Calculated properties

V2RuB2(201) (space group #127) / r2SCAN / WF: 4.83 eV
monoclinic Ga2S3 (space group Cc) / HSE06 / calculated smallest direct band-gap energy E_g,dir: 2.93 eV / D_calc: 3.51 g/cm^3 / energy above the lowest-energy combination of other phases: -27 meV per atom [measured: band gap = 3.2 eV, density = 3.7 g/cm³ (monoclinic, 298 K)]
Sc3CuGa2 (space group P-3m1) / r2SCAN / net spin moment: 0.00 μ_B/atom
MnFeB2 (space group #26) / r2SCAN / calculated E_g: 0.00 eV
AlCrF5 (space group #71), u: 8.4, double counting: following, bands: r2scan, kelvin: 600 / r2SCAN+DMFT at 600 K with U = 8.4 eV / DMFT magnetic-ion character of the band-edge states (lesser of the two edge values, 0 if there is no gap or a broad band defines it): 83 %
Tb3Cu4Sn4(011) (space group #71) / r2SCAN+rVV10 / WF: 4.00 eV
La5Ir2 (space group #15) / r2SCAN / formation energy: -0.61 eV per atom
BaLa2Fe2O7 (space group I4/mmm), double counting: following, bands: pbesol, kelvin: 600 / PBEsol+DMFT at 600 K / DMFT magnetic-ion character of the band-edge states (lesser of the two edge values, 0 if there is no gap or a broad band defines it): 46 %
Ti5Si4(101) (space group #92) / r2SCAN / surface energy per unit area: 2.09 J m⁻²
Fe2MnGa (space group #71) / r2SCAN / magnetisation μ_0M computed with the r²SCAN functional: 1.92 T / self-consistent r2SCAN anisotropy field: 0.2 T / theoretical limit of the maximum energy product (self-consistent r2SCAN): 315 kJ/m³ / dimensionless magnetic hardness calculated self-consistently with r²SCAN: 0.25
CrOs3 (space group #194) / r2SCAN / cell volume per atom: 13.5 Å3/atom
OsGa3 (space group P42/mnm), start: r²SCAN / GW (G0W0 from r2SCAN) / calculated E_g: 1.07 eV
ZrNi15Sn4(112) (space group #123), no spin / r2SCAN / surface energy per unit area: 1.94 J m⁻²
Ga2GeTe (space group #122) / r2SCAN+rVV10 / calculated E_g: 0.78 eV
K2Cd3SnAs4 (space group Cm) / r2SCAN+rVV10 / cell volume per atom: 27.5 Å3/atom
Ti2ZnAl (space group P4/mmm), (102) surface / r2SCAN / WF: 4.33 eV
NbCrB (space group #62) / PBEsol+DMFT at 600 K with a fixed double counting / DMFT magnetic-ion character of the band-edge states (lesser of the two edge values, 0 if there is no gap or a broad band defines it): 0.00 % / average long-lived magnetic moment of the Cr atoms from DMFT: 0.11 μB
β-ZnMoO4 / G0W0 with the Bethe-Salpeter equation (from r2SCAN) / calculated optical gap E_opt from G_0W_0 plus the Bethe-Salpeter equation: 3.27 eV / lowest direct exciton energy (G0W0+BSE): 3.27 eV / calculated excitonic binding energy entering the optical bandgap: 0.37 eV [measured: band gap = 3.22 eV (wolframite)]
alpha-AgSbS2(101) (space group #15) / r2SCAN+rVV10 / IP: 5.17 eV
NbWB2 (space group Amm2) / r2SCAN / formation energy: -0.64 eV per atom
KSbO3-type La3Ir3O11, double counting: following, kelvin: 600 / r2SCAN+DMFT at 600 K, paramagnetic / charge gap of the paramagnetic DMFT solution: 0.0 eV [measured: La3Ir3O11 (Pn-3): band gap = 0.04 eV (single crystal, thermal activation of resistivity)]
YCr(BO3)2 (space group #148) / r2SCAN / shear modulus: 78 GPa / E: 204 GPa
IrGa3 (space group #136), compare: mixture / LDA / LDA equilibrium volume: 16.96 Å3/atom / E_f (LDA): -0.344 eV per atom [measured: formation enthalpy = -165 kJ/mol (298 K, direct synthesis calorimetry)]
NiTeO3(100) (space group #62) / r2SCAN+U / surface energy per unit area: 0.58 J m⁻²